Calculated properties

Task: estimate the r2SCAN+rVV10 result for Ba3V2O5I2 (space group I4/mmm, #139).
Answer: density 5.85 g/cm³, energy above competing phases 86 meV/atom and cohesive energy 5.45 eV/atom

Q: What does r2SCAN give for stannite copper manganese tin sulfide?
A: The volume is 20.3 Å³/atom.

Task: estimate the r2SCAN result for CsCrS2 (space group P-1, #2).
Answer: net moment 0.00 μB/atom

Task: estimate the r2SCAN result for LiMgAlF6 (space group P2, #3) (species: Li).
Answer: energy given off on taking up solid Li 1.16 eV per atom and mass that the first step takes up as Li 4.0 %

Task: estimate the r2SCAN+rVV10 result for RaCl2 (space group Fm-3m).
Answer: density 4.72 g/cm³ and cohesive energy 4.39 eV/atom
As measured, RaCl2 (phase not stated) has a density of 4.91 g/cm³ (monoclinic).

Task: estimate the HSEsol result for MgAl2Se4 (space group P-3m1, #164).
Answer: energy of formation -1.10 eV/atom

Q: What does HSE06 give for hexagonal FeInO3?
A: The net moment is 0.00 μB/atom.

Q: What does HSE06 give for BiF3 (bismuth trifluoride) (space group R-3c, #167)?
A: The computed least direct gap is 5.22 eV.

Q: What does r2SCAN give for K6TiTe4 (space group Pmn21, #31) (remark: the magnetic order is undecided)?
A: The largest atomic moment is 1.61 μB, the magnetisation is 0.05 T and the lead of parallel spins over the best other order is 0.0 meV per magnetic atom.

Task: estimate the r2SCAN+rVV10 result for KNiAs (space group P4/nmm, #129).
Answer: density 3.54 g/cm³, cohesive energy 3.35 eV/atom and states at Fermi level 0.806 per eV per atom

Q: What does HSE06 give for KTaO2 (space group P63/mmc, #194)?
A: The energy of formation is -2.12 eV/atom.

Q: What does PBE give for YbI2 (ytterbium(II) iodide) (space group Cmce, #64)?
A: The density is 5.03 g/cm³ and the cohesive energy is 2.96 eV/atom.
When YbI2 (hexagonal, P-3m1) is measured, the density is 5.8 g/cm³.

Q: What does r2SCAN give for Gd3Mg4Ag8 (space group Fm-3m, #225)?
A: The density is 7.59 g/cm³, the energy above competing phases is 55 meV/atom, the cohesive energy is 2.99 eV/atom and the states at Fermi level is 0.52 per eV per atom.

Task: estimate the r2SCAN result for KLaTi2O6 (space group P4/mmm, #123).
Answer: density 5.15 g/cm³, energy above competing phases -20 meV/atom and cohesive energy 6.47 eV/atom

Task: estimate the r2SCAN result for RuSi4P4 (space group Cc, #9).
Answer: net moment 0.00 μB/atom

Q: What does r2SCAN give for double perovskite Cs2AgAsBr6?
A: The energy of formation is -1.16 eV/atom.

Task: estimate the HSE06 result for As2O3 (arsenic trioxide) (space group Fdd2, #43).
Answer: computed band gap 4.63 eV
When As2O3 (monoclinic, P21/c) is measured, the band gap is 4.0 eV.

Task: estimate the r2SCAN result for AuTa5AsN3 (space group P3m1) (no spin).
Answer: volume 13.3 Å³/atom

Task: estimate the r2SCAN+U result for NaCo4F10 (space group C2/c, #15).
Answer: computed least direct gap 0.43 eV

Q: What does r2SCAN give for SrCu2Mn2S4 (space group P2/m, #10)?
A: The computed least direct gap is 1.77 eV.

Q: What does r2SCAN give for ordered Li2Zr0.5Ti0.5O3 (space group C2, #5)?
A: The density is 3.90 g/cm³, the energy above competing phases is 9 meV/atom and the cohesive energy is 5.72 eV/atom.

Task: estimate the r2SCAN result for Li2MnSiS4 (space group I-4, #82).
Answer: largest atomic moment 4.19 μB, magnetisation 0.00 T and lead of parallel spins over the best other order -6 meV per magnetic atom

Q: What does r2SCAN give for KGaO2 (potassium metagallate) (space group Pna21, #33)?
A: The energy of formation is -2.03 eV/atom.

Q: What does an independent-particle absorption spectrum (r2SCAN, shifted to HSE06's gap) give for Ba2LuNbO6 (space group C2/m, #12) (gap: HSE06, wavelength: 589, thickness: 500)?
A: The Abbe number is 30.4.

Task: estimate the r2SCAN linear response result for CuWO3F2 (space group Cc, #9) (transition: Néel).
Answer: Curie-Weiss temperature by linear response -20 K, magnon bandwidth by linear response 12 meV and magnon speed by linear response 12.4 km/s

Q: What does r2SCAN give for LuAgSb2 (space group P4/nmm)?
A: The density is 9.16 g/cm³, the cohesive energy is 3.64 eV/atom and the states at Fermi level is 0.261 per eV per atom.

Task: estimate the r2SCAN result for Li2CoSe2 (space group Pmma, #51).
Answer: density 3.79 g/cm³ and cohesive energy 3.49 eV/atom

Task: estimate the r2SCAN result for AgCd2GaTe4 (space group I-42m, #121).
Answer: net moment 0.00 μB/atom

Task: estimate the r2SCAN result for NaGdS2 (sodium gadolinium sulfide) (space group R-3m, #166).
Answer: density 4.38 g/cm³, energy above competing phases -134 meV/atom and cohesive energy 4.85 eV/atom

Task: estimate the PBE result for Cs2PdI6 (space group Fm-3m, #225).
Answer: net moment 0.00 μB/atom

Task: estimate the r2SCAN result for Ba2BiInS5 (space group Cmc21, #36).
Answer: volume 27.8 Å³/atom
Experiment gives it a volume of 27.36 Å³/atom (293 K, diffraction).

Q: What does r2SCAN give for CuHCl2F (space group Pnma) (bands: r2scan)?
A: The width W of the frontier d bands is 0.54 eV, the strongest hopping in the frontier d bands is 0.045 eV, the dimensions in which the strong hoppings join the ions is 2 and the spread of the frontier d orbitals' levels is 0.00 eV.